First-principles data

α-Sn (space group #227), -2.4% uniaxial strain along [110], other dimensions held by r2SCAN → density of states within about 0.2 eV of the Fermi level 0.028 states/eV per atom, energy relative to the unstrained cell 5.356 meV/atom, uniaxial stress, positive in tension -2.036 GPa
half-Heusler HfNiSi by r2SCAN → hole mass (harmonic mean over directions) 0.626 m_e
HfTaCN (space group P3m1), on the lattice of HfZrCN by PBEsol → phonon-limited resistivity at 300 K 33.8 μΩ cm
cubic ReO3, at 5 GPa by PBE → mean Fermi velocity 8.857 10⁵ m/s
CsCl-type ZrRu by r2SCAN → density of states within about 0.2 eV of the Fermi level 0.254 states/eV per atom
hcp Re (space group #194), -2.4% biaxial strain in the (0001) plane by PBE (remark: without LO-TO splitting) → highest zone-center phonon frequency 125 cm-1
ordered GaSe0.5S0.5 (space group #160) by PBEsol+D3(BJ) → volume 21.8 Å³/atom
fluorite-type PtSn2, -1.5% uniaxial strain along [111] by PBEsol → lattice constant a 6.449 Å, density 10.71 g/cm³, mean distance to the nearest neighbour 2.768 Å, shortest distance from Pt to its first shell of neighbours 2.768 Å, longest distance from Pt to its first shell of neighbours 2.801 Å, mean transverse strain 0.542 %; vs experimental value: unstrained PtSn2 (fluorite type, Fm-3m): a = 6.425 Å
tetragonal CsO2 (space group #139) by PBE → density of states within about 0.2 eV of the Fermi level 2.168 states/eV per atom, mean Fermi velocity 0.911 10⁵ m/s
AgAl (space group #166) by r2SCAN+rVV10 (remark: doubtful) → mean Fermi velocity 9.110 10⁵ m/s
ZnTe (space group F-43m), +2% uniaxial strain along [111] by PBEsol (remark: doubtful) → mean transverse strain -0.370 %
NbMo3 (space group P4/mmm) by r2SCAN → elastic Debye temperature 437.1 K
wurtzite SiC, +1.6% biaxial strain in the (0001) plane by PBEsol0 → theoretical band gap 3.99 eV; vs experimental value: unstrained SiC (2H, P63mc): band gap 3.3 eV (indirect)
c-BAs, -1.2% biaxial strain in the (001) plane by r2SCAN → volume 13.4 Å³/atom; vs experimental value: unstrained BAs (F-43m): volume 13.63 Å³/atom (diffraction)
SrPd5 (space group P6/mmm) by PET-MAD-S 1.6 (machine-learned potential) → volume 18.5 Å³/atom; vs experimental value: volume 18.66 Å³/atom (diffraction)
CaZn2Sb2 (space group #164), -1.5% biaxial strain in the (0001) plane, other dimensions held by PBE → density of states within about 0.2 eV of the Fermi level 0.029 states/eV per atom
K3OI (space group Pm-3m) by MACE-MPA-0 (machine-learned potential) → volume 31.9 Å³/atom; vs experimental value: volume 29.49 Å³/atom (diffraction)
cristobalite-type BAsO4 (space group #82) by PBE0@PBE → theoretical smallest direct gap 7.479 eV
beta-cristobalite SiO2 (space group #122), -1.5% biaxial strain in the (001) plane by BKS (force field) → volume 16.5 Å³/atom; vs experimental value: unstrained SiO2 (P3221): volume 13.03 Å³/atom (diffraction)
antifluorite K2S, at 6 GPa by WC → theoretical band gap 3.09 eV
ordered HgTe0.75S0.25 (space group #215) by LDA → bulk modulus 51 GPa
antifluorite Be2C, +0.8% uniaxial strain along [111] by PBEsol → volume 6.7 Å³/atom; vs experimental value: unstrained Be2C (Fm-3m): volume 6.77 Å³/atom (diffraction)
α-Ta2C (space group #164) by PBEsol (remark: without LO-TO splitting) → highest zone-center phonon frequency 667 cm-1
W2PdB2 (space group #71) by r2SCAN → volume 11.3 Å³/atom
wurtzite GaN (space group #186), -1.5% biaxial strain in the (0001) plane by PBEsol → elastic constant C33 415.9 GPa, elastic constant C44 88.39 GPa, energy relative to the unstrained cell 7.978 meV/atom, Poisson's ratio (Hill average) 0.280, longitudinal speed of sound in a polycrystal 7.508 km/s, transverse speed of sound in a polycrystal 4.151 km/s; vs experimental value: unstrained GaN (P63mc): Poisson's ratio 0.183 (298 K), longitudinal speed of sound 7.799 km/s (single crystal, average of measured single-crystal elastic constants), transverse speed of sound 4.444 km/s (single crystal, average of measured single-crystal elastic constants); unstrained GaN (wurtzite, P63mc): C33 398 GPa, C44 105 GPa
ordered Hg0.5Cd0.5S (space group #156) by Stillinger-Weber (force field) → bulk modulus 65 GPa
hcp Cd, +1.5% shear strain between [0001] and [11-20] by PBEsol → lowest optical phonon at the zone centre (negative if imaginary) 39.15 cm⁻¹, electron-phonon coupling constant λ 0.460, electrons' mean free path at 300 K 15.53 nm; vs experimental value: unstrained Cd (P63/mmc): electron–phonon coupling constant 0.38 (by McMillan's formula, inverted McMillan formula from Tc and the Debye temperature)
NiMo (space group Pm-3m) by PBEsol → formation energy 0.28 eV/atom
NbRuPtAl (space group #99) by PBEsol → theoretical band gap 0.00 eV
antifluorite Na2S (space group Fm-3m) by PBE → theoretical smallest direct gap 2.461 eV
AlB2-type YB2 (space group #191) by PBE → density of states within about 0.2 eV of the Fermi level 0.323 states/eV per atom, mean Fermi velocity 6.044 10⁵ m/s
rock-salt TiN (space group Fm-3m) by LDA → density of states within about 0.4 eV of the Fermi level 0.385 states/eV per atom